According to PET-OMAD-S (machine-learned potential), tetragonal AgMg2BaSi (I4mm) (+1% (001) biaxial strain) has a volume per atom of 25 Å³ per atom. At the DFT-HSE06 level, MgCdZn4O6 (P3) (+1.5% biaxial strain in the (0001) plane) shows a volume per atom of 13 Å³ per atom. At the SOGGA11 level, rhombohedral Sn3Al2Pd3 (R-3m) shows a volume per atom of 20 Å³ per atom. At the DFT-r2SCAN level, B11 TiAu (P4/nmm) shows a volume per atom of 17 Å³ per atom. Measurements on TiAu (Pm-3m) find a volume of 17.23 Å³/atom (diffraction). At the rev-vdW-DF2 level, Ta2WMoSe8 (P-6m2) (+1.6% uniaxial strain along [11-20]) shows a volume per atom of 22 Å³ per atom. At the DFT-HSE06 level, tetragonal Pb4CdS5 (I4/mmm) ([100] axis strained uniaxially by +1%) shows a volume per atom of 26 Å³ per atom. According to PET-MAD-S 1.6 (machine-learned potential), Y2TaNbO8 (Pnc2) (at 12 GPa) has a volume per atom of 12 Å³ per atom. At the DFT-PBEsol level, orthorhombic Cr2MoC (Cmcm) ([100] axis strained uniaxially by +0.75%) shows a volume per atom of 10 Å³ per atom. At the SevenNet-l3i5 (machine-learned potential) level, CaTiSeO6 (P312) shows a volume per atom of 12 Å³ per atom. According to PET-OMat-S (machine-learned potential), orthorhombic Zn2SSe (Pmn21) has a volume per atom of 22 Å³ per atom. According to MACE-MPA-0 (machine-learned potential), orthorhombic SnPt2Sc (Cmcm) has a volume per atom of 19 Å³ per atom. Experimentally, SnPt2Sc (Fm-3m) has a volume of 17.28 Å³/atom (diffraction). At the DFT-r2SCAN level, orthorhombic La4CSeS (Imma) shows a volume per atom of 29 Å³ per atom. According to MEAM (force field), tetragonal Fe2Ni5Mn (I4/mmm) (-3% (001) biaxial strain) has a volume per atom of 11 Å³ per atom. According to DFT-r2SCAN, monoclinic Mg2GeO4 (C2/m) has a volume per atom of 10 Å³ per atom. In experiments on Mg2GeO4 (Fd-3m), the volume is 10.01 Å³/atom (diffraction). At the r2SCAN+rVV10 level, tetragonal Fe5Si (P4/mmm) shows a volume per atom of 11 Å³ per atom. At the PET-MAD-S 1.6 (machine-learned potential) level, pyrite PtN2 (-0.8% (001) biaxial strain) shows a volume per atom of 9 Å³ per atom. At the MS1 level, monoclinic PbN3Br (P21/m) shows a volume per atom of 19 Å³ per atom. According to PET-OMat-S (machine-learned potential), WTiSiC3 (P3m1) has a volume per atom of 12 Å³ per atom. According to DFT-PBEsol, tetragonal AuAgNi8La4Sb6 (I-42m) has a volume per atom of 19 Å³ per atom. According to DFT-r2SCAN, hexagonal AgY2 (P-62m) has a volume per atom of 28 Å³ per atom. According to r2SCAN+rVV10, tetragonal ZnPtY2 (P4/mmm) has a volume per atom of 22 Å³ per atom. At the PET-OMAD-S (machine-learned potential) level, tetragonal TiCaO3 ([100] axis strained uniaxially by +0.8%) shows a volume per atom of 11 Å³ per atom. Experimentally, unstrained TiCaO3 (I4/mcm) has a volume of 11.76 Å³/atom (298 K, diffraction). According to PBE0+SOC, rhombohedral Li2SiWO6 (R3) has a volume per atom of 10 Å³ per atom. At the SevenNet-0 (machine-learned potential) level, tetragonal AlAuMg2Te4 (I-42m) shows a volume per atom of 33 Å³ per atom. According to MACE-MPA-0+D3(BJ) (machine-learned potential), tetragonal BaAs2Nb2O9 (I4/mmm) has a volume per atom of 13 Å³ per atom. According to DFT-r2SCAN, UFe2P2 (P4/nmm) (+1.5% biaxial strain in the (001) plane) (remark: doubtful) has a volume per atom of 14 Å³ per atom. According to DFT-HSE06, hexagonal NbC (P-6m2) has a volume per atom of 11 Å³ per atom. Measurements on NbC (Fm-3m) find a volume of 11.16 Å³/atom (diffraction). According to DFT-PBEsol, orthorhombic Ga5BP4Sb2 (Pmm2) has a volume per atom of 21 Å³ per atom. At the PET-MAD-S 1.6+D3(BJ) (machine-learned potential) level, tetragonal MgCaSi2P4 (I-4) shows a volume per atom of 21 Å³ per atom. According to SG4, cubic Ag6PO5Br (F-43m) has a volume per atom of 16 Å³ per atom. According to DFT-PBEsol, Mg6MnAs2 (P-62m) (+0.75% uniaxial strain along [0001]) has a volume per atom of 20 Å³ per atom. At the DFT-PBEsol level, Pd8AuGe2 (C2/m) (+3% biaxial strain in the (001) plane) shows a volume per atom of 15 Å³ per atom.